Calculated properties

Task: estimate the DFT (PBE) result for ZrTiSi2 [Pmc21] (remark: doubtful: it includes the strain energy of another functional's geometry).
Answer: ΔE_f -0.81 eV atom⁻¹

Task: estimate the DFT (r2SCAN) result for hexagonal zirconium mononitride [P63/mmc].
Answer: ΔE_f -1.90 eV atom⁻¹
In experiments on ZrN (Fm-3m), the formation enthalpy is -365.3 kJ/mol, or -1.8928 eV/atom (298.15 K).

Q: What does DFT-LDA give for Ge2SbAlSe5 [P3m1] (remark: doubtful: it includes the strain energy of another functional's geometry)?
A: The ΔE_f is -0.37 eV atom⁻¹.

Q: What does PET-OMAD-S (machine-learned potential) give for cubic ordered Ta0.75Nb0.25 [Fm-3m]?
A: The ΔE_f is 0.00 eV atom⁻¹.

Task: estimate the DFT (PBE) result for AlB2-type scandium diboride (remark: doubtful: it includes the strain energy of another functional's geometry).
Answer: ΔE_f -0.85 eV atom⁻¹
In the lab, it shows a formation enthalpy of -307 kJ/mol, or -1.06 eV/atom (298 K, solute-solvent drop calorimetry).

Task: estimate the SevenNet-l3i5 (machine-learned potential) result for tetragonal TlCr2 [I4/mmm].
Answer: ΔE_f 0.53 eV atom⁻¹

Q: What does PET-OMat-S+D3(BJ) (machine-learned potential) give for tetragonal ordered Mg0.2Cd0.8S0.8Te0.2 [I-4m2]?
A: The ΔE_f is -0.76 eV atom⁻¹.

Task: estimate the rev-vdW-DF2 result for trigonal PtSn2S5Se [P3m1].
Answer: ΔE_f -0.46 eV atom⁻¹